vdW-DF3-opt1 gives WRu2Zn [Fm-3m, No. 225] (at 5 GPa) a lowest optical phonon at the zone centre (negative if imaginary) of 143.0 cm⁻¹.

MACE-MPA-0 (machine-learned potential) gives LaGa3Al [I4mm] a lowest optical phonon at the zone centre (negative if imaginary) of 33.79 cm⁻¹.

GGA-PBEsol predicts that ScTaO4 [I41/amd, No. 141] has a lowest optical phonon at the zone centre (negative if imaginary) of -75.56 cm⁻¹.

PET-OMAD-S (machine-learned potential) gives In2Ga2AlSb5 [R3m] a lowest optical phonon at the zone centre (negative if imaginary) of 26.97 cm⁻¹.

MACE-MPA-0+D3(BJ) (machine-learned potential) gives Ga2Al3As3Sb2 [Imm2, No. 44] (+1.5% biaxial strain in the (001) plane) a lowest optical phonon at the zone centre (negative if imaginary) of 53.44 cm⁻¹.

GGA-PBEsol gives Mn3CdN [Pm-3m, No. 221] (remark: not the ground state) a lowest optical phonon at the zone centre (negative if imaginary) of 132.8 cm⁻¹.

HSE predicts that BaMgB2O5 [C2, No. 5] (+0.5% biaxial strain in the (100) plane) has a lowest optical phonon at the zone centre (negative if imaginary) of 99.04 cm⁻¹.

GGA-PBEsol gives YCuPdIn [F-43m, No. 216] a lowest optical phonon at the zone centre (negative if imaginary) of 80.29 cm⁻¹.

GGA-PBEsol predicts that HfPd2Al [P63/mmc] has a lowest optical phonon at the zone centre (negative if imaginary) of 84.65 cm⁻¹, a resistivity from phonons at 300 K (in the basal plane) of 18.03 μΩ cm, a resistivity from phonons at 300 K (along c) of 32.49 μΩ cm, an electron-phonon coupling constant λ of 0.408 and an electrons' mean free path at 300 K of 6.232 nm. Measurements on HfPd2Al (Fm-3m) find an electron–phonon coupling constant of 0.68 (polycrystal, by McMillan's formula, inverted McMillan formula from Tc and the Debye temperature).

GFN1-xTB (tight binding) predicts that Co3Si [P63/mmc, No. 194] has a lowest optical phonon at the zone centre (negative if imaginary) of 105.8 cm⁻¹.

GGA-PBEsol predicts that ZrSiO4 [I41/amd, No. 141] (-1% biaxial strain in the (110) plane) has a lowest optical phonon at the zone centre (negative if imaginary) of 120.3 cm⁻¹, a mean lattice thermal conductivity at 300 K of 21.84 W/(m K), a lattice thermal conductivity across the c axis at 300 K of 20.65 W/(m K), a lattice thermal conductivity along the c axis at 300 K of 24.22 W/(m K) and a mean lattice thermal conductivity at 300 K with a single isotope of each element of 22.24 W/(m K). As measured, unstrained ZrSiO4 (zircon, I41/amd) has a thermal conductivity of 5.02 W/(m K) (ceramic, 298 K), a thermal conductivity of 0.0401 W/(cm K), or 4.01 W/(m K) (single crystal, in the basal plane, 318.7 K, natural crystal with some impurity) and a thermal conductivity of 4.8 W/(m K) (along c, 298 K).

GGA-PBEsol predicts that CuAlSnS4 [I-4, No. 82] has a lowest optical phonon at the zone centre (negative if imaginary) of 83.81 cm⁻¹.

GGA-PBEsol gives V2Sn [I4/mmm, No. 139] (at 9 GPa) a lowest optical phonon at the zone centre (negative if imaginary) of 199.1 cm⁻¹.

GGA-PBEsol gives MgLaNi2Zn2 [P-3m1, No. 164] a lowest optical phonon at the zone centre (negative if imaginary) of 76.32 cm⁻¹.

PET-OMat-S (machine-learned potential) predicts that NaBaAgVSe4 [I-4, No. 82] has a lowest optical phonon at the zone centre (negative if imaginary) of 30.10 cm⁻¹.

GGA-PBEsol gives Sc6Sn2SiTe3 [C2/m, No. 12] (at 1 GPa) a lowest optical phonon at the zone centre (negative if imaginary) of 64.91 cm⁻¹.